TPSS run on Ir3AgCu2 (space group P3m1) finished: DOS near EF (about ±0.2 eV) = 0.831 states/eV per atom
r2SCAN run on HoSb2O4I (space group P4/mmm) finished: formation enthalpy = -2.15 eV per atom
PBEsol run on B2 TiRu (space group Pm-3m) finished: bulk modulus B0 = 235 GPa
SevenNet-0 (machine-learned potential) run on SrCaMg4Al4N8 (space group P1) finished: formation enthalpy = -1.09 eV per atom
r2SCAN run on PbNi2F6 (space group P-31m) finished: mass per unit volume = 5.753 g/cc, average nearest-neighbor distance ⟨dNN⟩ = 2.055 Å, unit-cell parameter a = 5.259 Å, lattice parameter c = 5.285 Å, average Ni-site bond length (6 nearest neighbors) = 2.004 Å
vdW-DF3-opt1 run on Hf4BP3 (space group Pm-3m) finished: bulk modulus B0 = 162 GPa
PBEsol run on Ti3V2C3N2 (space group I4/mmm) finished: lowest zone-centre optic mode frequency (negative when imaginary) = 166.8 cm⁻¹
vdW-DF-C09 run on In4BAs4Sb (space group R3m) finished: DOS near EF (about ±0.2 eV) = 0.073 states/eV per atom
rigid-ion Morse (force field) run on Sc2O3 (space group C2/m) finished: volume per atom = 12.2 Å3/atom; vs lab value: Sc2O3 (Ia-3): volume = 11.92 Å³/atom (diffraction)
PET-OMat-S (machine-learned potential) run on α-strontium aluminate, -0.5% biaxial strain in the (010) plane finished: volume per atom = 14.1 Å3/atom; vs lab value: unstrained SrAl2O4 (P21): volume = 13.71 Å³/atom (diffraction)
PET-OMAD-S (machine-learned potential) run on RbKH2S2O6 (space group P1), +3% uniaxial strain along [001] finished: volume per atom = 14.6 Å3/atom
GAM run on SrCu4Sb4 (space group I4/m) (remark: doubtful: it includes the strain energy of another functional's geometry) finished: formation enthalpy = 0.18 eV per atom
mBJ run on orthorhombic magnesium silicon nitride, +0.8% uniaxial strain along [001] finished: hole effective mass (harmonic mean over directions) = 1.686 m₀
revTPSS run on Si5C (space group P2/m), -0.75% biaxial strain in the (001) plane finished: DOS near EF (about ±0.4 eV) = 0.115 states/eV per atom
r2SCAN run on Ge3TeSSe4 (space group P3m1), on the lattice of Pt3TeSSe4 finished: computed VBM–CBM gap = 0.00 eV
PBEsol+SOC run on Fe7Pd2 (space group P-3m1) finished: DOS near EF (about ±0.2 eV) = 0.959 states/eV per atom, maximum local spin moment = 2.775 μB, magnitude of the largest atomic orbital magnetic moment = 0.055 μB